{"compound": "Cs3GaF6", "space_group": "C2/m", "system": "element: F, temperature: 800, vacancies: 0", "method": "PET-MAD, by classical dynamics", "remark": "an upper limit", "log₁₀ of the fluorine tracer diffusion coefficient D* (or its upper limit) in the pristine crystal at 800 K, from MD with a universal interatomic potential [cm²/s]": -8.24, "decimal logarithm of the perfect-crystal fluorine-ion conductivity at 800 K (universal-potential molecular dynamics, estimate or upper limit) [S/cm]": -3.43}
{"compound": "NaNi3O6", "space_group": "C2/m", "method": "r2SCAN", "ΔE_f [eV atom⁻¹]": -1.18}
{"compound": "RbMgInF6", "space_group": "F-43m", "method": "HSE06", "computed E_gap [eV]": 7.62}
{"compound": "RhPdSi2", "space_group": "P21/c", "method": "r2SCAN", "mass per unit volume [g cm⁻³]": 7.74, "ΔE vs. competing phases [meV/atom]": 6, "cohesive energy [eV atom⁻¹]": 5.42, "total density of states (TDOS) at E_F [per eV per atom]": 0.21}
{"compound": "YNi2Ir3", "space_group": "P6/mmm", "method": "r2SCAN", "atomic volume [Å³ per atom]": 15.6}
{"compound": "W–4Re strained −1% glide", "method": "PBE in a virtual crystal", "remark": "counted from the easy core", "hard-core energy E_hard [meV per b]": 133}
{"compound": "CN|Ge1Si1|H at +1% strain with 25×10¹² electrons per cm²", "method": "Quantum ESPRESSO (PBE, charged gate)", "ΔE_g (Stark) [meV]": 42}
{"compound": "HgIn2Se4", "space_group": "I-42m", "method": "LAK", "computed minimum direct gap minus fundamental gap with the LAK functional [eV]": 0.00}
{"compound": "C impurity in Al13Ga23N36", "method": "HSE06 with charge correction, and PBE+U band edges corrected to HSE06", "energy of the defect level above the VB edge [eV]": 1.235, "E_em [eV]": 2.34}
{"compound": "Pr2Co2Si2Cl", "space_group": "P-4m2", "method": "r2SCAN", "atomic volume [Å³ per atom]": 20.7}
{"compound": "Tl2Ca3O6", "space_group": "C2/m", "method": "r2SCAN", "atomic volume [Å³ per atom]": 14.9, "experimental value": "Tl2Ca3O6 (Pbam): volume 14.08 Å³/atom (diffraction)"}
{"compound": "TiN/2.1-nm HfO2/0.5-nm SiO2 with 1 cap-plane Y, 1 oxygen-plane N and 4 contact-plane Hf atoms", "method": "PBE", "work of separation W_sep [J m⁻²]": 5.53}
{"compound": "La2O2(CN2)", "space_group": "C2/m", "method": "r2SCAN", "mass per unit volume [g cm⁻³]": 5.49, "cohesive energy [eV atom⁻¹]": 6.66}
{"compound": "Tm3Cu4Ge4", "space_group": "Immm", "system": "(121) surface", "method": "PET-MAD (on structures that it relaxed, not DFT)", "E_a(H2(g) dissociative adsorption, MLIP//MLIP) [eV]": 0.16, "ΔE‡(H2* dissociation, MLIP//MLIP) [eV]": 0.33}
{"compound": "La2GdAcO6", "space_group": "Pm", "method": "r2SCAN", "ΔE_f [eV atom⁻¹]": -3.65}
{"compound": "LaRu2SiN", "space_group": "Cmcm", "method": "PBEsol", "ΔE_f [eV atom⁻¹]": -0.81}
{"compound": "CH2-bridged dimer H-Si(O)(O)-CH2-Si-Cl (strain = −1%)", "method": "PBE", "sum of the strain and steric energies [eV per dimer]": 1.16, "IP [eV]": 4.59}
{"compound": "Ba2MgZn2", "space_group": "P4/mbm", "method": "PBEsol", "net magnetization [Bohr magnetons per atom]": 0.00}
{"compound": "K2La2Bi2O", "space_group": "I4/mmm", "method": "HSE06", "computed E_gap [eV]": 0.00}
{"compound": "H|Ge1Si1|H at −3% strain with 15×10¹² electrons per cm²", "method": "VASP (PBE, rigid bands)", "ΔE_g (Stark) [meV]": 62, "V_gate [V]": 2.59, "capacitance-equivalent SiO₂ thickness [nm]": 1.64}
{"compound": "Al2O3: α-Al2O3 with 3 H added, in charge state +1, structure d5c7b5", "method": "Our DFT code (PBEsol)", "energy relative to the initial configuration [eV]": -2.56}
{"compound": "NaMgH3", "space_group": "R-3c", "method": "r2SCAN", "ΔE_f [eV atom⁻¹]": -0.30, "experimental value": "NaMgH3 (Pnma): formation enthalpy -145 kJ/mol, or -0.301 eV per atom (from hydrogen's equilibrium pressures)"}
{"compound": "ThHf3Sb", "space_group": "Cmcm", "method": "r2SCAN+rVV10", "computed E_gap [eV]": 0.00}
{"compound": "CaPb2I6", "space_group": "R-3m", "method": "a fit to the RPA's screening (on r2SCAN's bands)", "screening parameter [Å⁻¹]": 1.12}